crystal & symmetry & system & method & remark & result & measured \\
\hline
TiCu2Al & Fm-3m & - & HSE06 hybrid DFT & - & V/N 13.5 Å^3/atom & volume 13.66 Å³/atom (diffraction) \\
D022 NbAl3 & I4/mmm & -2.4% biaxial strain in the (110) plane & r2SCAN meta-GGA & - & calculated E$_g$ 0.00 eV & unstrained NbAl3 (tI8 (Al3Ti type), I4/mmm): band gap 0 eV (a metal, no gap) \\
lithia (Li$_2$O) & Fm$\bar{3}$m, #225 & - & DSH & - & calculated E$_g$ 8.96 eV & band gap 8.0 eV (single crystal) \\
TaWS3Te & P3m1 & +2% uniaxial strain along [1-100] & r2SCAN+D3(BJ) & without LO-TO splitting & highest optical phonon frequency at Γ 397 1/cm & - \\
CoNiCu & P4mm, #99 & - & r2SCAN meta-GGA & - & softest optical mode frequency at q = 0 (negative if unstable) 98.96 1/cm & - \\
infinite-layer CaFeO$_2$ & P4/mmm, #123 & - & r2SCAN meta-GGA & without LO-TO splitting & highest optical phonon frequency at Γ 574 1/cm & - \\
ScTiIr & P-62m & - & r2SCAN meta-GGA & - & a-axis length 6.548 Å; c-axis lattice parameter 4.386 Å; volumetric mass density 8.720 g/cc; avg. NN distance r$_{NN}$ 2.613 Å & - \\
Mg$_2$Sc$_6$C & Fm$\bar{3}$m, #225 & - & DFT-LDA & - & V/N 20.4 Å^3/atom & - \\
InGaPSb & R3m, #160 & - & HSE06 hybrid DFT & - & mean density of states in a window of roughly ±0.2 eV centred on E$_F$ 0.059 states/eV per atom & - \\
MgCdSe$_2$ & R3m, #160 & - & HSE06 hybrid DFT & - & calculated lowest direct bandgap 2.281 eV & - \\
YZrAu$_2$Ge$_2$ & P3m1, #156 & - & PBEsol+SOC & - & mean density of states in a window of roughly ±0.2 eV centred on E$_F$ 0.568 states/eV per atom & - \\
BaPtZn$_2$Si & I4mm, #107 & at the lattice parameters of BaPtZn$_2$Ge & HSE06 hybrid DFT & - & calculated E$_g$ 0.00 eV & - \\